Computed values

Within HISS, hafnium disulfide in No. 62 is found to have a volume of 18 Å³ per atom.
Within PBEsol, stishovite (SiO2) in P42/mnm (-2% uniaxial strain along [100]) is found to have a volume of 8 Å³ per atom. In the lab, unstrained SiO2 (P42/mnm) shows a volume of 7.75 Å³/atom (diffraction).
Pt3TeS5 in No. 8 (-3% [010] uniaxial strain) was studied in BEEF-vdW, where its volume equals 22 Å³ per atom.
Li3VTe4 in No. 215 was studied in HSE06 (remark: doubtful: two programs disagree under PBEsol), where its volume equals 36 Å³ per atom.
YAuGa in No. 194 was studied in PBEsol, where its volume equals 20 Å³ per atom.
LiAg2BiCl6 in No. 146 was studied in r2SCAN+D4, where its volume equals 24 Å³ per atom.
α-AgGaO2 in R-3m (-1.5% uniaxial strain along [1-100]) was studied in BEEF-vdW, where its volume equals 13 Å³ per atom. Experiment gives unstrained AgGaO2 (Pna21) a volume of 13.59 Å³/atom (293 K, diffraction).
Within r2SCAN, Ti2NiGa in No. 123 is found to have a volume of 14 Å³ per atom.
Co2FeAl in No. 225 (-3% isotropic strain within the (001) plane) was studied in SevenNet-0 (machine-learned potential), where its volume equals 11 Å³ per atom.
Ga4AlSb4As in No. 119 was studied in HISS+SOC, where its volume equals 27 Å³ per atom.
Within SevenNet-0 (machine-learned potential), YScCu2Ga2 in No. 164 (at 9 GPa) is found to have a volume of 16 Å³ per atom.
Within HSE06, BaLu2Ag3 in No. 123 is found to have a volume of 26 Å³ per atom.
Mg2Zn3Te5 in I4/mmm was studied in r2SCAN, where its volume equals 25 Å³ per atom.
Within rVV10, Sb4Se4TeS in P2/m is found to have a volume of 29 Å³ per atom.
Within WC, MgZrO3 in R-3 is found to have a volume of 12 Å³ per atom.
Within PBEsol, ScTiSnN in P-3m1 is found to have a volume of 15 Å³ per atom.
PbCdSe2 in R-3m (+2% uniaxial strain along [0001]) was studied in PET-MAD-S 1.6 (machine-learned potential), where its volume equals 26 Å³ per atom.
Zr3TiO8 in P-43m (-0.8% biaxial strain in the (001) plane) was studied in SevenNet-l3i5 (machine-learned potential), where its volume equals 11 Å³ per atom.
SrCaMgSe3 in No. 15 was studied in AM05, where its volume equals 25 Å³ per atom.
Within r2SCAN+D3(BJ), HfSe2Br2 in P-1 is found to have a volume of 28 Å³ per atom.
A15 Zr3Sn in Pm-3n was studied in HSE06, where its volume equals 22 Å³ per atom. When it is measured, the volume is 22.31 Å³/atom (diffraction).
Ga4PN3 in No. 160 was studied in PBEsol, where its volume equals 13 Å³ per atom.
Within HSE06, Zn5HgO6 in No. 12 is found to have a volume of 11 Å³ per atom.
KGaGeSe3S in No. 1 was studied in optB88-vdW, where its volume equals 29 Å³ per atom.
Within HSEsol, CaBePH in No. 156 is found to have a volume of 13 Å³ per atom.
Rb2GeF4Br2 in No. 139 (+2.25% isotropic strain within the (100) plane) was studied in r2SCAN, where its volume equals 26 Å³ per atom.
Within MACE-MPA-0 (machine-learned potential), IrSb in No. 194 is found to have a volume of 20 Å³ per atom.
Within GFN1-xTB (tight binding), Ge3C in No. 156 is found to have a volume of 19 Å³ per atom.
Within LDA, AlBSb2 in No. 115 is found to have a volume of 23 Å³ per atom.
CdGa4As4Te in No. 160 was studied in SOGGA, where its volume equals 24 Å³ per atom.
Within r2SCAN+rVV10, Ni3Co2Cu in No. 164 is found to have a volume of 11 Å³ per atom.
Within HSE06+D3(BJ), WTiSe3Te in P3m1 is found to have a volume of 21 Å³ per atom.